DFT (PBEsol) run on PbSiC2 (space group #25) finished: density ρ = 7.078 g/cm3, mean distance to the closest neighbouring atom = 1.892 Å, cell length a = 2.672 Å, b lattice parameter = 3.117 Å, c = 7.304 Å, mean distance d_avg of the 2 nearest atoms from the Pb site = 2.546 Å
DFT-LDA run on Bi2O3 (space group Pn-3m) finished: density ρ = 9.433 g/cm3, mean distance to the closest neighbouring atom = 2.370 Å, cell length a = 5.474 Å, mean distance d_avg of the 6 nearest atoms from the Bi site = 2.370 Å [experiment: a = 5.45 Å (diffraction); Bi2O3 (monoclinic, P21/c): density = 9200 kg/m³]